DFT results

We ran r2SCAN+rVV10 with independent particles and HSE06's gap on ScHgKS3 [P2_1/m] (gap: HSE06, wavelength: 589, thickness: 500) and found that its high-frequency dielectric constant ε∞ in the independent-particle approximation is 5.42.
When Na3Sm2B3O9 [Ama2] is calculated with r2SCAN, the calculated density is 4.62 g/cm³ and the E_hull (compound itself excluded from the hull) is -6 meV/atom.
When SrBi2Te4 [R-3m] is calculated with LDA, the calculated density is 7.19 g/cm³.
We ran HSE06 on LuNH3I3 [Pm] and found that its calculated direct band gap is 3.16 eV.
When Na4ZnPCl3 [P-3m1] is calculated with r2SCAN+rVV10, the mean atomic volume is 21.1 A^3/atom.
When PbBaS2 [P4/mmm] is calculated with r2SCAN+rVV10, the formation enthalpy is -1.54 eV per atom.
We ran r2SCAN+rVV10 on ZnNa2NCl [P4/mmm] and found that its calculated density is 3.11 g/cm³ and its cohesive energy of the solid is 2.87 eV per atom.
When Na4OI2 [I4/mmm] is calculated with HSE06, the calculated direct band gap is 3.64 eV.
We ran r2SCAN on TlZnC3N3 [R-3c] and found that its net magnetization is 0.00 Bohr magnetons per atom.
We ran r2SCAN on BaPbMo2O8 [I-4] and found that its formation enthalpy is -2.36 eV per atom.
We ran PBEsol, quasi-harmonic to first order on AgLi2Br3 [P-3m1] and found that its direction-averaged linear CTE at 300 K from PBEsol is 42.4 ppm/K, its thermodynamic Gruneisen parameter γth from PBEsol at T = 300 K is 2.15 and its PBEsol temperature derivative of pressure at constant volume at 300 K is 4.03 MPa/K.
When KGeAs [R3m] is calculated with HSE06+D3, the calculated direct band gap is 1.38 eV and the calculated density is 4.01 g/cm³.
When ErGa [Cmcm] is calculated with r2SCAN (remark: 4f moments left out), the net magnetization is 0.11 Bohr magnetons per atom.
We ran r2SCAN+rVV10 on Be10P2Se7 [P3m1] and found that its calculated Kane energy at the minimum direct band gap is 0.70 eV.
When Cd2GeSe4 [I-4] is calculated with r2SCAN+rVV10, the mean atomic volume is 26.4 A^3/atom.
We ran r2SCAN+rVV10 on Ba2Sn2Se3S [Pm] and found that its mean atomic volume is 30.2 A^3/atom.
We ran r2SCAN+rVV10 on defect chalcopyrite Ga2CdS4 [I-4] and found that its pressure coefficient of the mean refractive index is 12.69 10⁻³ per GPa, its max. stress optical coefficient (SOC) is 31.43 per TPa and its max. AOFM for longitudinal acoustic waves is 11.3 10⁻¹⁵ s³/kg.
When Sc4O7H3F [Cm] is calculated with r2SCAN, the calculated density is 3.44 g/cm³, the E_hull (compound itself excluded from the hull) is 28 meV/atom and the cohesive energy of the solid is 5.97 eV per atom.
We ran G0W0 with spin-orbit coupling on GaNaCl4 [I-4] and found that its calculated bandgap energy is 7.78 eV.
When anti-K2NiF4-type Ba4As2O is calculated with G0W0 with spin-orbit coupling, the calculated bandgap energy is 1.54 eV.
Experiment gives SrAl2O4 (P21) an optical gap of 6.5 eV (onset of fundamental absorption in VUV spectra). We ran GW (G0W0@r2SCAN) on SrAl2O4 [P63] and found that its calculated bandgap energy is 7.19 eV.
When KICl [I4/mmm] is calculated with r2SCAN+rVV10, the mean atomic volume is 36.0 A^3/atom.
When LiMnAs [P4/nmm] is calculated with r2SCAN+rVV10, the largest principal effective mass of holes is 3.01 m₀, the separation ΔE between the top valence band and the next lower band at the hole band edge is 0.00 eV, the smallest splitting between the lowest and next conduction bands near the conduction band minimum is 0.00 eV and the minimum splitting between the top two valence bands near the VBM is 0.00 eV.
When AsPO4 [Cc] is calculated with HSE06, the calculated direct band gap is 5.81 eV and the calculated density is 3.47 g/cm³.